CdI2-type SnSe2, uniaxial [1-100] strain of +2.25% by GW (G0W0@HSE06) (remark: doubtful: the step to a band edge, which was taken from another method's bands, may not hold here) -> theoretical band gap 1.40 eV; vs expt.: unstrained SnSe2 (CdI2 type (C6), P-3m1): band gap 1.0 eV (indirect)
Zn2SSe [P-4m2], biaxial ε∥ = +2.4%, (001) plane by DD-RSH-CAM -> theoretical band gap 3.32 eV
SnGeSiO6 [P312], -4.5% biaxial strain in the (0001) plane by DFT-HSE06 -> theoretical band gap 5.03 eV
PtO2 [P63mc], biaxial ε∥ = +2%, (0001) plane by B3LYP -> theoretical band gap 2.92 eV; vs expt.: PtO2 (P-3m1): band gap 1.8 eV (nanostructure, quoted from Jin et al.)
AgAlP2Se5S [P1] by r2SCAN+D3(BJ) -> theoretical band gap 1.68 eV
Ag2Cu3Al3 [R32], at the lattice parameters of Ag2Zn3Al3 by DFT-HSE06 -> theoretical band gap 0.00 eV
TaSnS2Se2 [C2/m] by DFT-HSE06 -> theoretical band gap 0.00 eV
MgTiAuPd [F-43m] by DFT-HSE06 -> theoretical band gap 0.00 eV
CdSnSSe [R-3m], at the lattice parameters of PbSnSSe by DFT (LDA) -> theoretical band gap 0.22 eV
ZrZn5 [Cmmm] by r2SCAN-L -> theoretical band gap 0.00 eV
Sb4Se4BrCl3 [Cm] by HSE06+D3(BJ) -> theoretical band gap 1.41 eV
Al2GeSe [I-42d], at the lattice parameters of Al2GeS by DFT-HSE06 -> theoretical band gap 1.64 eV
ZnS [P3m1] by DFT-HSE06 -> theoretical band gap 3.41 eV; vs expt.: ZnS (sphalerite, F-43m): band gap 3.6 eV (at Γ)
RbAgAsCl6 [C2], on the lattice of KAgAsCl6 by DFT-r2SCAN -> theoretical band gap 0.00 eV
Ta10AgAu [C2/m] by HSEsol -> theoretical band gap 0.00 eV
hexagonal GeSb4Te7, uniaxial [1-100] strain of +0.8% by SOGGA -> theoretical band gap 0.17 eV; vs expt.: GeSb4Te7 (amorphous): optical gap 0.5 eV (film, optical transmission)
SrRh2Sn2 [Fmmm] by DFT (LDA) -> theoretical band gap 0.00 eV
La6As2PSb3 [C2/m] by HISS -> theoretical band gap 0.00 eV
Ga4NAs2P [I-42m] by DFT-r2SCAN -> theoretical band gap 0.59 eV
Ti6CSb [R-3] by HISS+SOC -> theoretical band gap 0.00 eV
Li2LaScTe4 [P2/m] by DFT-HSE06 -> theoretical band gap 1.52 eV
BaMgAg2 [R-3m] by AM05 -> theoretical band gap 0.00 eV
CaYZn2Ga4 [Amm2], at the lattice parameters of CaYAu2Ga4 by DFT-r2SCAN -> theoretical band gap 0.00 eV
NiIn2 [P4/mmm] by AM05 -> theoretical band gap 0.00 eV